First-principles data

In2GaP3 [Imm2] / r²SCAN / calculated energy gap: 1.3 eV
In3AlN4 [R3m], -2% biaxial strain in the (10-10) plane / optB88-vdW / calculated energy gap: 0.3 eV
rubidium hexachloroplumbate [#225] / HSE06@PBE / calculated energy gap: 2.4 eV
α-silicon nitride [#159], under biaxial strain of +1% in the (0001) plane / r2SCAN0 / calculated energy gap: 7.1 eV [expt.: unstrained Si3N4 (P31c): optical gap = 5.6 eV (powder, diffuse reflectance edge)]